DFT results

Crystal, Space group, System, Functional, Computed smallest direct gap [eV], experiment
NaAg4Br5, I4/mmm, -1.6% biaxial strain in the (001) plane, DD-RSH-CAM, 4.673, -
bismuth dioxide, C2/c, "under uniaxial strain of -2.4% in the [100] direction, other dimensions fixed", DD-RSH-CAM, 3.048, unstrained BiO2 (C2/c): optical gap 2.0 eV (at an unstated temperature)
BAsO4, F-43m, -, hybrid DFT (HSE06), 6.100, -
NaLiAu2F8, C2/m, "(001)-plane biaxial strain: +3.6%, cell clamped out of plane", evGW@r2SCAN, 8.215, -